Computed values

According to DFT (r2SCAN), ZrVN2 [P3m1] has a unit-cell edge length a of 3.129 Å, a c of 14.73 Å, a volumetric mass density of 6.786 g/cm3, an average nearest-neighbour interatomic distance of 2.159 Å, a minimum distance from Zr to its nearest neighbors of 2.217 Å and a longest Zr–neighbour distance in the first coordination sphere of 2.259 Å.
At the DFT (PBEsol) level, CaLa2RhO6 [R-3] shows a spin polarization P close to the Fermi level of -84.34 % and a max. atomic spin moment ms of 0.539 μ_B.
According to DFT (PBEsol), lithium sodium tantalum oxide (Li2NaTa3O9) [#164] (remark: without LO-TO splitting) has a top zone-centre optical mode of 997 1/cm.
At the DFT (PBEsol) level, MnFe2Ni [P4/mmm] (remark: doubtful) shows an average volume per atom of 10.5 Å³ per atom.
According to DFT (PBEsol), BaCu2As2 [P4/nmm] has an average volume per atom of 19.2 Å³ per atom.
According to hybrid DFT (HSE06), antiperovskite Sc3InN (at a pressure of 4.5 GPa) has a calculated band-gap energy of 0.00 eV.
At the DFT (PBEsol) level, indium gallium tantalum oxide (InGaTa2O8) [#8] shows a hole effective mass (harmonic mean over directions) of 2.909 m_0.
According to DFT (r2SCAN), cadmium aluminum oxide (Cd3Al2O6) [#160] has a C33 of 320.2 GPa, a C44 of 4.93 GPa and a VRH Poisson's ratio of 0.444.
According to DFT (r2SCAN), Ga4PBi3 [#215] has a volumetric mass density of 6.788 g/cm3, an average nearest-neighbour interatomic distance of 2.556 Å, a unit-cell edge length a of 6.120 Å and a ⟨dNN⟩ (P site, 4-fold coordination) of 2.457 Å.
According to hybrid DFT (HSE06), CsNa2NbO4 [I-42m] has a calculated minimum direct band gap of 5.460 eV.
According to DFT (PBEsol), MnAg3 intermetallic [#123] (strained +3.6% in shear between [110] and [001]) has a calculated band-gap energy of 0.00 eV.
At the PET-MAD-S 1.6 (machine-learned potential) level, lead oxide (Pb3O4) [#55] (+0.5% [100] uniaxial strain) shows an average volume per atom of 17.0 Å³ per atom. Measurements on unstrained Pb3O4 (P42/mbc) find a volume of 18.20 Å³/atom (293 K, diffraction).
According to DFT (PBEsol), gallium vanadium selenide (GaVSe4) [#1] has a volumetric mass density of 5.990 g/cm3, an average nearest-neighbour interatomic distance of 2.429 Å, a unit-cell edge length a of 8.289 Å, a cell parameter along the b axis of 8.304 Å and a c of 8.837 Å.
According to rVV10, C7H9NO2S [#1] (at a pressure of 2 GPa) (remark: doubtful: the cell isn't fully relaxed) has a calculated band-gap energy of 3.75 eV.
At the DFT (r2SCAN) level, Ga3In2N4Sb [#8] shows an average In-site bond length (first coordination sphere) of 2.204 Å.
According to PET-OMAD-S+D3(BJ) (machine-learned potential), strontium bismuth oxide (SrBi2O4) [#12] (at a pressure of 3 GPa) has an average volume per atom of 15.6 Å³ per atom.